r²SCAN+rVV10 gives AgAuTe4 in P2/c a K0 of 36 GPa. Experiment gives AgAuTe4 (P2/c) a bulk modulus of 41.1 GPa (low-pressure monoclinic P2/c, single crystal, 300 K, high-pressure XRD).